Calculated properties

r2SCAN meta-GGA predicts that CaCu2Ge2Na (space group #164) has a crystal density of 5.07 g/cm^3, a signed distance to the hull of all other phases (positive above) of 132 meV/atom, a crystal binding energy relative to isolated atoms of 3.33 eV/atom and a DOS at the Fermi level of 0.41 per eV per atom.

HSE06 hybrid DFT gives In2Se3 (space group R3m) a calculated electronic band gap of 1.33 eV. When it is measured, the band gap is 1.42 eV (alpha, 3R rhombohedral, single crystal, UV-vis absorption).

r2SCAN meta-GGA gives B6MoNaNb (space group #160) a bulk resistivity at room temperature of 17.2 μΩ-cm.

r2SCAN+rVV10 gives Li2NO2V (space group #20) an average volume per atom of 10.6 Å3/atom.